First-principles data

With PET-OMat-S (machine-learned potential), we obtain for InSn2 (space group C2/m) a volume per atom of 28.1 Å³/atom.
Calculations on YScAu₂Ga₂ (space group P-3m1) with PET-OMAD-S (machine-learned potential) yield a volume per atom of 19.0 Å³/atom.
With DFT (r2SCAN), we obtain for ordered Hg₀.₄Zn₀.₆Se₀.₈Te₀.₂ (space group R3m) (biaxial ε∥ = +0.5%, (0001) plane) a volume per atom of 26.7 Å³/atom.
Calculations on NbNiGe (space group P63mc) with DFT (LDA) yield a volume per atom of 14.0 Å³/atom.
Calculations on Cu₂TeF₆ (space group R-3) with PET-MAD-S 1.6+D3(BJ) (machine-learned potential) yield a volume per atom of 12.1 Å³/atom.
Calculations on Rb₂TlInO₄ (space group P2/m) (biaxial ε∥ = +2%, (010) plane) with DFT (r2SCAN) yield a volume per atom of 16.6 Å³/atom.
With DFT (r2SCAN), we obtain for NaLaSe2 (space group R-3m) a volume per atom of 28.6 Å³/atom.
Calculations on K₄HClBr₂ (space group P2/m) (biaxial ε∥ = +0.75%, (001) plane) with DFT (PBEsol) yield a volume per atom of 31.4 Å³/atom.
With PET-OMAD-S (machine-learned potential), we obtain for Cu₂HgIn₂Se₄S (space group Cm) a volume per atom of 24.2 Å³/atom.
With r2SCAN+rVV10+SOC, we obtain for Cs2HgClBr3 (space group Immm) (+0.5% biaxial strain in the (100) plane) a volume per atom of 37.5 Å³/atom.
Calculations on Ta₅Al (space group Cmmm) with DFT (PBEsol) yield a volume per atom of 17.3 Å³/atom.
With DFT (r2SCAN), we obtain for ZrRu₄Ga₃ (space group P4/mmm) a volume per atom of 14.4 Å³/atom.
Calculations on SrMgCu₂Si₂ (space group P-3m1) with DFT (PBEsol) yield a volume per atom of 17.8 Å³/atom.
As measured, CuSbS2 (Pnma) has a volume of 20.69 Å³/atom (diffraction). Calculations on chalcostibite CuSbS₂ (space group Pnma) with WC yield a volume per atom of 20.5 Å³/atom.
Calculations on CoIr₃Sb₄S₄ (space group R3) with r2SCAN+rVV10 yield a volume per atom of 18.0 Å³/atom.
With DFT (r2SCAN), we obtain for MgCd2SeTe2 (space group Imm2) a volume per atom of 32.3 Å³/atom.
With hybrid DFT (HSE06), we obtain for Yb₄Sb₂O (space group I4/mmm) a volume per atom of 26.1 Å³/atom.
Calculations on BeZn₃Te₄ (space group P-4m2) (biaxial ε∥ = +1.2%, (100) plane) with SevenNet-l3i5 (machine-learned potential) yield a volume per atom of 28.4 Å³/atom.
Calculations on Mg4Si3GeN8 (space group P1) with DFT (PBEsol) yield a volume per atom of 10.9 Å³/atom.
Calculations on In2Al3GaAs4P2 (space group Cm) with DFT (PBEsol) yield a volume per atom of 23.6 Å³/atom.
With r2SCAN+D3(BJ), we obtain for HfSeH₂ (space group R-3m) (biaxial ε∥ = -3%, (0001) plane) a volume per atom of 12.1 Å³/atom.
Calculations on ordered BeMgS₀.₅Te₁.₅ (space group P-4m2) with DFT (LDA) yield a volume per atom of 24.0 Å³/atom.
With DFT (r2SCAN), we obtain for Cu₃AuZn₄ (space group P4/mmm) a volume per atom of 13.3 Å³/atom.
With PET-MAD-S 1.6 (machine-learned potential), we obtain for Rb2SCl6 (space group Fm-3m) a volume per atom of 27.3 Å³/atom.